First-principles data

According to HSE06, BePO2N (space group Cc) has a heat of formation of -2.00 eV atom⁻¹.

According to r2SCAN, EuPt2 (space group Fd-3m) has a heat of formation of -1.06 eV atom⁻¹.

According to r²SCAN+rVV10, SnBa3S4 (space group R3m) has a V/N of 31.4 Å3/atom.

At the r2SCAN level, Be3Ni3Co2W4 (space group Amm2) shows a highest magnetic moment on any atom of 1.59 Bohr magnetons, a magnetization of 0.40 T, a Fermi-level spin polarization magnitude of 5 % and an energy of the lowest non-ferromagnetic order relative to the ferromagnetic state of 28 meV per magnetic atom.

At the r2SCAN level, RbAg3O2 (space group Cccm) shows a density of 5.24 g/cm^3 and a cohesive energy (E_coh) of 2.98 eV atom⁻¹.

According to HSEsol, Hf3Te2S2Cl4 (space group P2) has a heat of formation of -1.62 eV atom⁻¹.

At the HSE06 level, Ba2ZrO6Te (space group R3) shows a heat of formation of -2.52 eV atom⁻¹.

At the r2SCAN level, RuSi4P4 (space group P21) shows a V/N of 16.9 Å3/atom.

According to r²SCAN+rVV10, SnIrGd (space group P-62m) (remark: the magnetic order is undecided) has a highest magnetic moment on any atom of 7.09 Bohr magnetons, a magnetization of 1.34 T, a Fermi-level spin polarization magnitude of 1 % and an energy of the lowest non-ferromagnetic order relative to the ferromagnetic state of 4 meV per magnetic atom.

At the PBE level, LiMgAlAs2 (space group P3m1) shows a density of 3.50 g/cm^3, a decomposition energy ΔE_d (compound minus competing phases) of 79 meV atom⁻¹ and a cohesive energy (E_coh) of 3.06 eV atom⁻¹.

Measurements on Ca3SnH2 (Cmcm) find a volume of 21.93 Å³/atom (296 K, diffraction). At the r2SCAN level, Ca3SnH2 (space group Cmcm) shows a V/N of 21.9 Å3/atom.

At the HSE06+D3 level, ZnAsO2Cl (space group P21) shows a V/N of 17.0 Å3/atom.

At the r²SCAN+rVV10 level, Bi2CaSrCs2 (space group Pmc21) shows a magnetic moment of 0.00 μB/atom.

At the HSEsol level, SnBa3O5 (space group I4/mcm) shows a theoretical minimum direct band gap of 2.94 eV, a theoretical band-gap energy (incl. SOC) of 2.92 eV, a density of 6.35 g/cm^3 and a decomposition energy ΔE_d (compound minus competing phases) of 123 meV atom⁻¹.

According to r2SCAN, Fe4LuAs2 (space group P42/mnm) has a magnetic moment of 1.50 μB/atom.

At the r2SCAN level, OsPr2NaO6 (space group P21/c) (remark: 4f moments left out) shows a highest magnetic moment on any atom of 1.38 Bohr magnetons, a magnetization of 0.00 T and an energy of the lowest non-ferromagnetic order relative to the ferromagnetic state of -12 meV per magnetic atom.

According to HSE06, Ba2B2O3F4 (space group R32) has a magnetic moment of 0.00 μB/atom.

At the PBE level, TcSrO4 (space group I41/a) shows a V/N of 15.2 Å3/atom.

At the HSEsol level, matlockite-type PbBrF shows a theoretical minimum direct band gap of 3.37 eV, a density of 7.85 g/cm^3 and a decomposition energy ΔE_d (compound minus competing phases) of -32 meV atom⁻¹.

According to r²SCAN+U, MnRb4F6 (space group P4/mmm) has a magnetic moment of 0.00 μB/atom.

At the HSE06 level, ZrHf2O6 (space group Pmn21) shows a theoretical minimum direct band gap of 5.49 eV.

At the HSE06 level, PoI2 (space group C2/m) shows a theoretical band-gap energy of 0.62 eV.

According to r2SCAN, V2Y2O3Se2 (space group I4/mmm) has a heat of formation of -2.56 eV atom⁻¹.

At the DD-r²SCANH level, KAlH4 (space group Pnma) shows a theoretical band-gap energy of 8.18 eV.